When neutral V_{O} (next to 1 In and 2 Ta) in TaInO4 (space group I41md) (24-atom supercell) is calculated with hybrid DFT (HSE06), the computed largest gap near EF is 2.330 eV and the computed HOMO-LUMO energy gap ΔEHL is 2.330 eV.
When ZnHg2O3(100) surface (space group Cmc21) (15.8 Å thick film) is calculated with hybrid DFT (HSE06), the computed minimum direct band gap is 0.914 eV.
When paramontroseite VO2 (space group Pnma) is calculated with DFT (r2SCAN), the mean atomic volume is 10.5 Å³/atom. As measured, it has a volume of 11.21 Å³/atom (diffraction).
We ran DFT (LDA) on a two-dimensional (2D) nanosheet of SnZrS3Se (space group Cm) (thickness 1 layer) (remark: doubtful: the gap is so narrow that the bands may be crossed or inverted) and found that its computed band gap is 0.07 eV.
We ran r²SCAN+D3(BJ)-ATM on neutral V_{As} (site 2 of 4) in GaIn5As4Sb2 (space group Pmm2) (24-atom supercell, referenced to the pure elements) and found that its defect formation energy is 2.80 eV.
When FeUSi (space group Pnma) is calculated with GAM (remark: doubtful: a missing or small moment may come from starting with too little spin, or none), the near-Fermi-level density of states (DOS, window half-width ≈ 0.4 eV) is 1.689 states/eV per atom.
When YRhBi2 (space group P4/nmm) is calculated with PET-MAD-S 1.6 (machine-learned potential), the modulus of rigidity (Hill average) is 23.26 GPa, the Hill-averaged Young's modulus is 62.33 GPa, the elastic stiffness coefficient c11 is 98.34 GPa, the elastic stiffness coefficient c12 is 56.00 GPa, the elastic stiffness coefficient c13 is 45.09 GPa and the elastic stiffness coefficient c33 is 95.82 GPa.
When In5Cu2Sr(001) surface (space group C2/m) (4.0 Å thick film) is calculated with BEEF-vdW, the E_vac − EF is 4.23 eV.
We ran DFT (r2SCAN) on Pb_{Sn} (5-fold site) in Sn3Rh4Sr2Sb (space group C222) (1 in every 9 substituted) and found that its substitutional energy is 0.73 eV.
We ran DFT (r2SCAN) on Ni6Y2B(111) surface (space group Fm-3m) (13.4 Å thick film) and found that its mean nearest-neighbour distance is 2.162 Å, its extent of the slab's atomic coordinates along the surface normal is 11.75 Å and its shortest interatomic distance is 1.970 Å.
When KNiCl3 (space group C2/m) is calculated with SevenNet-0 (machine-learned potential) (remark: doubtful: it relaxed to a cell whose proportions differ from the given one's by over 8%), the modulus of rigidity (Hill average) is 4.17 GPa, the Hill-averaged Young's modulus is 11.03 GPa, the highest Γ-point phonon frequency of the simulation cell is 305.0 cm^-1, the Poisson's ratio (Voigt–Reuss–Hill average) is 0.322, the vL (polycrystal) is 2.608 km s⁻¹ and the vt (polycrystal) is 1.336 km s⁻¹.
We ran hybrid DFT (HSE06) on HfZr2TiS8 (space group C222) and found that its mean atomic volume is 23.0 Å³/atom.
We ran hybrid DFT (HSE06) on a neutral Ge interstitial in PdNi7Ge2Si6 (space group Pm) (32-atom cell) and found that its near-Fermi-level density of states (DOS, window half-width ≈ 0.4 eV) is 0.238 states/eV per atom.
We ran N12 on Mo6Ti (space group Fmmm) and found that its computed band gap is 0.00 eV.
When PtIr2Fe(100) surface (space group I-4m2) (5.7 Å thick film) is calculated with DFT (PBEsol), the surface energy σ is 2.92 J/m2.
When Li2CdGeS4 (space group Fmm2) is calculated with BLYP+D3 (remark: doubtful), the hole conductivity effective mass (directional harmonic mean) is 0.849 m0.
When Zn3TiSc2(110) surface (space group P4/mmm) (6.9 Å thick film) is calculated with HSEsol, the near-Fermi-level density of states (DOS, window half-width ≈ 0.2 eV) is 0.747 states/eV per atom.
When the (010) surface of LiAlSe2 (space group Pna21) (16.5 Å film) is calculated with hybrid DFT (HSE06), the mean nearest-neighbour distance is 2.397 Å, the extent of the slab's atomic coordinates along the surface normal is 15.11 Å and the shortest interatomic distance is 2.239 Å.
We ran hybrid DFT (HSE06) on GaCd2AgS4(100) surface (space group I-42m) (14.4 Å thick film) and found that its E_vac − E_VBM is 6.95 eV.
We ran vdW-DF3-opt2 on BiInTe(010) surface (space group Pnma) (4.4 Å thick film) and found that its E_vac − EF is 5.07 eV.
When ScY5N6(010) surface (space group C2/m) (15.3 Å thick film) is calculated with r²SCAN+rVV10, the computed minimum direct band gap is 0.545 eV.
When Al2Ga3P2Sb3(11-20) surface (space group R3m) (8.3 Å thick film) is calculated with vdW-DF2, the computed minimum direct band gap is 1.114 eV.
When WMo2Co2 (space group I4mm) is calculated with hybrid DFT (HSE06) (remark: doubtful: it includes the strain energy of another functional's geometry), the formation energy is 0.14 eV per atom.
When La2AsSb (space group P4/mmm) is calculated with DFT (PBEsol), the near-Fermi-level density of states (DOS, window half-width ≈ 0.2 eV) is 0.119 states/eV per atom, the modulus of rigidity (Hill average) is 35.92 GPa, the Hill-averaged Young's modulus is 90.55 GPa, the elastic stiffness coefficient c11 is 108.7 GPa, the elastic stiffness coefficient c12 is 62.74 GPa and the elastic stiffness coefficient c13 is 17.52 GPa.
When La2C2O(010) surface (space group C2/c) (8.6 Å thick film) is calculated with HSE12s, the computed band gap is 0.00 eV.
We ran hybrid DFT (HSE06) on Mg substituting for Al (site 3 of 3) in In2Ga2Al3N7 (space group Cm) (1 in 6) (remark: doubtful) and found that its net spin magnetic moment per cell is 0.500 μB and its largest on-site spin moment is 0.161 μB.
When Ga_{Ti} in TiAgScS4 (space group Imma) (1 in every 4 substituted) is calculated with hybrid DFT (HSE06), the substitutional energy is 3.78 eV.
We ran optB86b-vdW on a neutral vanadium antisite on the tantalum site (site 1 of 3) in VNbTa4N6 (space group P-6) (36-atom supercell, referenced to the pure elements) (remark: doubtful: it includes the strain energy of another functional's geometry) and found that its defect formation energy is 0.32 eV.
We ran DFT (r2SCAN) on the (110) surface of Nb2CN (space group Cmc21) (4.1 Å film) and found that its surface energy σ is 2.50 J/m2.
We ran GW (G₀W₀@r²SCAN) on the (100) surface of BaAgBiS3 (space group P21/m) (8.2 Å film) and found that its computed minimum direct band gap is 1.549 eV.
We ran DFT (LDA) on a neutral H interstitial in K2MgCl2I2 (space group I4/mmm) (35-atom cell, from the pure elements) (remark: doubtful: it includes the strain energy of another functional's geometry) and found that its defect formation energy is 2.06 eV.
We ran hybrid DFT (HSE06) on CuPdIrTi(110) surface (space group F-43m) (4.3 Å thick film) (remark: doubtful: the cells may differ in a second way, such as a distortion that only some of them made, so their differences needn't come from the stated change) and found that its E_vac − EF is 4.53 eV.